Simulation summary

| Formula | Symmetry | System | Method | Remark | Result | expt. |
|---|---|---|---|---|---|---|
| arsenic trifluoride (AsF$_3$) | Ama2 | - | r²SCAN+D3(BJ) | without LO-TO splitting | top optical phonon 688 cm-1 | - |
| CrNiIrPt | Pmmm | - | r²SCAN+rVV10 | - | volume 13.1 Å³/atom | - |
| Co$_4$Ge$_4$Zr$_3$ | Immm | (001) biaxial strain, ε = -2.4% | DFT (LDA) | - | calculated band gap 0.00 eV | - |
| Al$_2$BiP | I-42d | uniaxial strain ∥ [001]: +3% | r²SCAN+D3(BJ) | - | calculated smallest direct gap 1.439 eV | - |
| Mo$_4$Nb$_3$Ta | Pmmm | uniaxial strain ∥ [010]: -0.8% | DFT-HSE06 | without LO-TO splitting | top optical phonon 260 cm-1 | - |
| C$_2$SiTi$_2$W | P3m1 | - | DFT (LDA) | doubtful: it includes the strain energy of another functional's geometry | energy of formation -0.61 eV/atom | - |
| AuCu6Si | P-6m2 | - | PET-MAD-S 1.6 (machine-learned potential) | without LO-TO splitting | top optical phonon 250 cm-1 | - |
| GaInN$_6$Y$_4$ | Cm | - | HISS | - | calculated band gap 2.66 eV | - |
| FGaS | R3m | at a pressure of 4 GPa | DD-RSH-CAM | - | calculated band gap 5.88 eV | - |
| In$_2$OSi | R-3m | - | DFT-r2SCAN | - | calculated band gap 0.00 eV | - |
| Co$_2$LaSi | R-3m | - | DFT-r2SCAN | - | density 6.865 g/cm³; mean distance to the nearest neighbour 2.463 Å; lattice constant a 3.996 Å; lattice constant c 14.95 Å; mean distance from the Co site to its 6 nearest neighbours 2.375 Å | - |
| Mn₈B₃C | P422 | - | DFT-PBEsol | - | volume 8.4 Å³/atom | - |
| Ag2ICl | P4/mmm | - | DFT-PBEsol | - | density 6.598 g/cm³; mean distance to the nearest neighbour 2.820 Å; mean distance from Cl to its 6 nearest neighbours 2.876 Å; mean distance from I to its 6 nearest neighbours 2.876 Å | - |
| Cd$_3$S$_3$TeZn | P3m1 | ε$_{biax}$ = +3% in the (0001) plane, all other strains zero | BEEF-vdW | without LO-TO splitting | top optical phonon 285 cm-1 | - |
| FeIr$_5$ | Cmmm | uniaxial strain ∥ [100]: +2.4% | TPSS | - | density of states within about 0.4 eV of the Fermi level 1.043 states/eV per atom; largest spin moment on one atom 2.686 μB | - |
| zirconium diselenide (ZrSe$_2$) | P6$_3$/mmc | - | SCAN | doubtful: it includes the strain energy of another functional's geometry | energy relative to the R-3m structure 163.6 meV/atom | - |
| B$_4$LuY$_3$ | Cm | - | SG4 | - | energy of formation -0.43 eV/atom | - |
| C$_3$TaTiW | P-6 | - | DFT (LDA) | - | calculated band gap 0.00 eV | - |
| MgAg2 | C2/c | - | DFT (LDA) | doubtful: it includes the strain energy of another functional's geometry | energy of formation -0.20 eV/atom | - |
| PbW$_5$ | Cmmm | - | MACE-MPA-0 (machine-learned potential) | - | energy of formation 0.58 eV/atom | - |
| Cu2CdGeTe4 | I-42m | - | PET-OMat-S+D3(BJ) (machine-learned potential) | - | energy of formation -0.10 eV/atom | - |
| Ag$_4$PdY | F-43m | - | DFT-HSE06 | - | bulk modulus 92 GPa | - |
| Al$_3$As$_2$BiGaSb | Cm | - | vdW-DF2 | - | volume 29.5 Å³/atom | - |
| magnesium metastannate (MgSnO$_3$) | P2$_1$/m | uniaxial strain ∥ [010]: -0.8% | PET-OMat-S (machine-learned potential) | - | volume 13.6 Å³/atom | - |
| O$_2$S$_2$Sb$_4$SeTe | Cm | - | BEEF-vdW | - | volume 26.4 Å³/atom | - |
| AgAl$_3$Li$_2$Te$_6$ | P31m | - | DFT-PBEsol | - | bulk modulus 44 GPa | - |
| Hf$_2$MoPt | Fm-3m | - | DFT-r2SCAN | - | volume 17.7 Å³/atom | - |
| BeGeOs | I4mm | - | DFT-HSE06 | - | volume 12.0 Å³/atom | - |
| NiAs-type magnesium selenide | P6$_3$/mmc | (0001) biaxial strain, ε = -1.5% | DFT-PBEsol | - | lowest optical phonon at the zone centre (negative if imaginary) 128.5 cm⁻¹; mean lattice thermal conductivity at 300 K 6.147 W/(m K); lattice thermal conductivity across the c axis at 300 K 5.360 W/(m K); lattice thermal conductivity along the c axis at 300 K 7.719 W/(m K); mean lattice thermal conductivity at 300 K with a single isotope of each element 6.376 W/(m K) | - |
| N$_3$Ta$_2$W | Amm2 | - | SevenNet-0 (machine-learned potential) | without LO-TO splitting | top optical phonon 489 cm-1 | - |
| monocalcium aluminate (CaAl$_2$O$_4$) | P2$_1$/m | - | rMS-RPBEl | - | volume 10.7 Å³/atom | CaAl2O4 (P21/c): volume 12.73 Å³/atom (diffraction) |
| NaLiAl2Te4 | I-4 | - | TASK | - | calculated band gap 3.93 eV | - |